Calculated properties

## AgBaGe2Mg (I-4m2)
DFT (PBEsol) results
density of states within about 0.4 eV of the Fermi level: 0.281 states/eV per atom

## CTaZr (110) (C2/m), 9.1 Å film
SG4 results
remark: doubtful: it includes the strain energy of another functional's geometry
surface energy: 2.97 J/m²

## Nb2Ni3Al (P63/mmc)
MACE-MPA-0 (machine-learned potential) results
bulk modulus: 175 GPa

## monoclinic wolframite scandium niobate, substitutional vanadium impurity at the niobium site, 25% V
rev-vdW-DF2 results
calculated widest gap near the Fermi level: 2.558 eV
calculated gap between filled and empty levels: 2.558 eV
measured: undoped ScNbO4 (monoclinic wolframite-type, P2/c): band gap = 4.8 eV (powder, UV-vis diffuse reflectance)

## MnPt2Al (P4/mmm), (110) surface, 12.1 Å film
DFT (PBEsol) results
remark: not the ground state
density of states within about 0.2 eV of the Fermi level: 0.445 states/eV per atom
spin polarisation near the Fermi level: -19.40 %
largest spin moment on one atom: 4.201 μB

## ferroelectric LiTaO3 (R3c)
HSE06 hybrid DFT results
calculated widest gap near the Fermi level: 5.415 eV
calculated gap between filled and empty levels: 5.415 eV
measured: band gap = 4.7 eV

## CuCNS (P63mc), Sb substituting for Cu, 1 in 8
r2SCAN+rVV10 results
remark: doubtful: it includes the strain energy of another functional's geometry
substitution energy: 2.74 eV

## AlAsGa7Sb7 (R3m), neutral aluminum on the antimony site (Al_Sb) (site 7 of 7), 48-atom cell, from the pure elements
r2SCAN meta-GGA results
formation energy: 1.73 eV

## MnCuGa (P-6m2), (11-20) surface, 8.1 Å film
DFT (PBEsol) results
surface energy: 1.74 J/m²

## Co3Ir2 (I4/mmm), substitutional iron impurity at the iridium site (Fe_Ir), 1 in 10
DFT (PBEsol) results
lattice constant a: 2.616 Å
lattice constant c: 17.33 Å
mean distance from the doped site to its 12 nearest neighbours: 2.599 Å
change in volume per atom: -1.176 %

## PtRhTiZn (100) (I-4m2), 8.0 Å film
r2SCAN meta-GGA results
density of states within about 0.2 eV of the Fermi level: 0.717 states/eV per atom

## Ni2Pu2Sn (P4/mbm)
HSE06 hybrid DFT results
remark: not the ground state; doubtful: it relaxed to a cell whose proportions differ from the given one's by over 8%
density of states within about 0.4 eV of the Fermi level: 0.461 states/eV per atom
spin polarisation near the Fermi level: 20.17 %
largest spin moment on one atom: 4.770 μB

## SbSc5Te5 (P-1), neutral tellurium-site vacancy (V_Te) (site 2 of 3), 33-atom cell, from the pure elements
HSE06 hybrid DFT results
remark: doubtful: it includes the strain energy of another functional's geometry
formation energy: 3.88 eV

## Ba2O6TiZr (Fm-3m), neutral titanium self-interstitial (Ti_i), 30-atom cell, from the pure elements
HSE06 hybrid DFT results
remark: doubtful: it includes the strain energy of another functional's geometry
formation energy: 4.91 eV

## KPZn, (11-20)-oriented film, about 8 Å thick, with Cs for the outermost K
DFT (PBEsol) results
electron affinity: 1.79 eV

## TaRu5Al4 (P4/mmm), Ir substituting for Ru (next to 4 Al, 6 Ru and 4 Ta), 1 in 20
r2SCAN meta-GGA results
substitution energy: -0.38 eV